Task: estimate the vdW-DF3-opt2 result for ordered Mg0.25Cd0.75 (space group Pm-3m) (on the lattice of MgIn3).
Answer: computed energy band gap 0.00 eV
Experiment gives unstrained Mg0.25Cd0.75 (DO_19, P63/mmc) a band gap of 0 eV (a metal, no gap).

Q: What does LDA give for HfZr2Zn3 (space group P4/mmm)?
A: The computed energy band gap is 0.00 eV.

Q: What does CAM-B3LYP give for ordered Cd0.75Zn0.25Se0.5Te0.5 (space group P3m1)?
A: The computed energy band gap is 3.53 eV.

Task: estimate the DD-r2SCANH result for antimony sulfide bromide (space group C2/m) (at 2 GPa).
Answer: computed energy band gap 2.27 eV
Experiment gives SbSBr (Pnma) at ambient pressure a band gap of 2.22 eV.

Task: estimate the HSE12 result for LiIrS2 (space group P-3m1).
Answer: computed energy band gap 2.54 eV

Q: What does r2SCAN+D4 give for MgIn2Se2Te2 (space group P1)?
A: The computed energy band gap is 1.59 eV.

Q: What does M05-2X give for NaAuBaTeSe (space group P2) (-1.6% uniaxial strain along [010])?
A: The computed energy band gap is 5.02 eV.

Task: estimate the HSEsol result for Hf2CoN (space group Cmcm) (-0.8% uniaxial strain along [010]).
Answer: computed energy band gap 0.00 eV

Task: estimate the rev-vdW-DF2 result for ZrTeS4 (space group C2/m).
Answer: computed energy band gap 0.84 eV

Task: estimate the HSE06 result for LaZnIn2 (space group P4/mmm).
Answer: computed energy band gap 0.00 eV

Q: What does PBEsol give for CoPtGe (space group F-43m) (on the lattice of RhPtGe)?
A: The computed energy band gap is 0.00 eV.

Q: What does r²SCAN give for RbInO2 (space group R-3m)?
A: The computed energy band gap is 2.77 eV.

Q: What does PBEsol+DMFT give for TaPd2 (space group Cmcm) (-0.8% biaxial strain in the (001) plane)?
A: The computed energy band gap is 0.00 eV.

Task: estimate the HSE06 result for AuCu5 (space group P4/mmm).
Answer: computed energy band gap 0.00 eV

Q: What does HSE06 give for Sn3HfO8 (space group Immm) (on the lattice of Sn3GeO8)?
A: The computed energy band gap is 4.37 eV.

Q: What does LDA give for Fr2CsScF6 (space group I4/m)?
A: The computed energy band gap is 5.74 eV.